Calculated properties

Q: What does PW91 give for LaGdO2S (P3m1)?
A: The largest atomic spin magnetic moment is 7.003 μB.

Task: estimate the rSCAN result for FeLa2BiO6 (R-3).
Answer: largest atomic spin magnetic moment 4.085 μB

Task: estimate the LAK result for SbFeO$_2$F$_2$ (C2/c) (+2% biaxial strain in the (100) plane).
Answer: largest atomic spin magnetic moment 4.208 μB

Q: What does PBE give for a two-dimensional (2D) nanosheet of Cr$_2$PbGeI$_2$ (+1% biaxial strain in its plane)?
A: The largest atomic spin magnetic moment is 3.928 μB, the elastic strain energy is 0.574 meV atom⁻¹ and the avg. in-plane σ$_{2D}$ (tension > 0) is 0.596 N/m.

Task: estimate the PBEsol result for PtNi$_4$Cu$_5$ (P4/mmm).
Answer: largest atomic spin magnetic moment 0.252 μB

Task: estimate the PBE+U result for Cr2SiO5 (Cmc21).
Answer: largest atomic spin magnetic moment 2.960 μB

Task: estimate the r2SCAN result for potassium chromium disulfide (R$\bar{3}$m) (spins ferromagnetic).
Answer: largest atomic spin magnetic moment 3.097 μB
Experimentally, KCrS2 (R-3m) has an ordered moment of 3.04 μB (powder, for Cr, neutron diffraction).

Q: What does PBE+U give for Cs$_6$TiCrO$_7$ (Pc)?
A: The largest atomic spin magnetic moment is 1.960 μB.

Q: What does PBEsol give for MnSe (Cmc21) (+1% uniaxial strain along [010])?
A: The largest atomic spin magnetic moment is 3.923 μB, the elastic strain energy is 0.130 meV atom⁻¹ and the tension-positive uniaxial stress is 0.286 GPa.

Q: What does PBE+U give for Eu$_7$TaSi$_4$ (Pmn2$_1$)?
A: The largest atomic spin magnetic moment is 6.850 μB.

Task: estimate the PBEsol result for cubic perovskite rubidium manganese fluoride (on the lattice of KMnF3).
Answer: largest atomic spin magnetic moment 4.077 μB

Task: estimate the PBEsol result for Mn3NiAs (P4/mmm) (remark: not the ground state; doubtful).
Answer: largest atomic spin magnetic moment 4.092 μB

Task: estimate the PBE+U result for ZnCrFeO$_4$ spinel (Imma).
Answer: largest atomic spin magnetic moment 4.290 μB

Task: estimate the PBEsol result for Fe$_3$Co$_3$Si$_2$ (R3m) (-4.5% biaxial strain in the (0001) plane).
Answer: largest atomic spin magnetic moment 2.598 μB, elastic strain energy 76.50 meV atom⁻¹ and mean in-plane stress (negative in compression) -25.88 GPa

Q: What does PBE give for La$_2$FeAlO$_6$ (C2/m)?
A: The largest atomic spin magnetic moment is 3.953 μB.

Q: What does AM05 give for cadmium ferrite (I4$_1$/amd)?
A: The largest atomic spin magnetic moment is 3.511 μB.

Q: What does r2SCAN0 give for lead iron tantalate (Fm$\bar{3}$m) (+3% uniaxial strain along [111], other dimensions held) (remark: not the ground state)?
A: The largest atomic spin magnetic moment is 4.321 μB.
Experiment gives unstrained Pb2FeTaO6 (alloy, R3m) an ordered moment of 3.08 μB (for Fe, 10 K, neutron powder diffraction).

Task: estimate the optB86b-vdW result for cubic perovskite RbFeF$_3$ (remark: not the ground state).
Answer: largest atomic spin magnetic moment 3.547 μB
In experiments on it, the ordered moment is 4.6 μB (for Fe).

Task: estimate the vdW-DF-cx+U result for chromium(II) bromide (P$\bar{1}$) (+1% biaxial strain in the (001) plane).
Answer: largest atomic spin magnetic moment 3.755 μB

Q: What does r2SCAN give for PbMnCl$_6$ (Pmma)?
A: The largest atomic spin magnetic moment is 3.861 μB.

Task: estimate the PBE+U result for BiMn2SbO6 (Cmcm).
Answer: largest atomic spin magnetic moment 4.580 μB

Task: estimate the mBJ result for manganese(II) iodide (C2/m) (+3.6% uniaxial strain along [010], other dimensions held).
Answer: largest atomic spin magnetic moment 4.453 μB
Experimentally, unstrained MnI2 (hexagonal, P-3m1) has an ordered moment of 4.6 μB (for Mn, neutron diffraction).

Q: What does r2SCAN+rVV10 give for MnNBr (P$\bar{6}$m2) (at 4 GPa) (remark: not the ground state)?
A: The largest atomic spin magnetic moment is 4.378 μB.

Q: What does PBE+U give for Gd$_5$Cd$_2$Sb$_6$ (Pbam)?
A: The largest atomic spin magnetic moment is 6.970 μB.